DFT results

NbWPt2Te8 in No. 25
functional: PET-OMat-S (machine-learned potential)
remark: doubtful: it includes the strain energy of another functional's geometry
E_f: -0.17 eV atom⁻¹

Ta2Al3 in No. 12
functional: r2SCAN
E_f: -0.27 eV atom⁻¹
lab value: Ta2Al3 (phase not stated): formation enthalpy = -94.6 kJ/mol (298 K, Knudsen effusion mass spectrometry)

EuMg5 in No. 65
functional: HSE06
remark: not the ground state
E_f: -0.01 eV atom⁻¹

Sc4Ru3Pd in No. 139
functional: GAM
E_f: -0.52 eV atom⁻¹

Mn6Ge2P in No. 189, spins ferromagnetic
functional: r2SCAN
remark: doubtful: it relaxed to a cell whose proportions differ from the given one's by over 8%
E_f: -0.35 eV atom⁻¹

CsHgAlCl6 in No. 149
functional: SCAN
E_f: -1.55 eV atom⁻¹

MnIr2Al4 in R-3m
functional: r²SCAN+rVV10
E_f: -0.85 eV atom⁻¹

Ir7Pd2 in No. 189
functional: LDA
remark: doubtful: it includes the strain energy of another functional's geometry
E_f: 0.22 eV atom⁻¹

SnNi3 in No. 139
functional: HSE06
remark: doubtful: the reference from which the result counts may be unsound
E_f: -0.14 eV atom⁻¹
lab value: SnNi3 (P63/mmc): formation enthalpy = -93.8 kJ/mol

CsPbBr3 in No. 140
functional: SevenNet-0 (machine-learned potential)
E_f: -1.43 eV atom⁻¹

CaMgPH in P63mc
functional: RPA@r²SCAN
remark: doubtful: it includes the strain energy of another functional's geometry
E_f: -0.91 eV atom⁻¹

Y2MnCo3 in No. 166
functional: MS2
remark: doubtful
E_f: -0.15 eV atom⁻¹

CsCl-type YSb in Pm-3m
functional: MS-PBEl
E_f: -0.87 eV atom⁻¹
lab value: YSb (NaCl type, Fm-3m): formation enthalpy = -50 kcal/mol

ScIrCoB2 in I-4m2
functional: LDA
remark: doubtful: it includes the strain energy of another functional's geometry
E_f: -0.71 eV atom⁻¹

MgHg5Se2Te4 in No. 156
functional: PET-OMat-S (machine-learned potential)
E_f: -0.28 eV atom⁻¹

LaZrPd6 in No. 123
functional: PBEsol
E_f: -0.82 eV atom⁻¹

ZrNiSb in Cmcm
functional: rev-vdW-DF2
E_f: -0.46 eV atom⁻¹

InCuSc2O4 in No. 187
functional: r2SCAN
E_f: -2.67 eV atom⁻¹

C5FeS5 in No. 15
functional: r²SCAN+rVV10
E_f: 0.65 eV atom⁻¹

MnFe2Co3 in No. 12
functional: PBEsol
E_f: 0.07 eV atom⁻¹

CdRhTe in No. 216
functional: PBEsol
E_f: -0.19 eV atom⁻¹

CaCrO4 in Imma
functional: LAK
remark: doubtful: it includes the strain energy of another functional's geometry
E_f: -2.45 eV atom⁻¹
lab value: CaCrO4 (tetragonal, I41/amd): formation enthalpy = -1379 kJ/mol

Co2Cu7 in No. 162
functional: LDA
E_f: 0.08 eV atom⁻¹

ScCu2Zn in No. 221
functional: PET-OMAD-S (machine-learned potential)
E_f: -0.20 eV atom⁻¹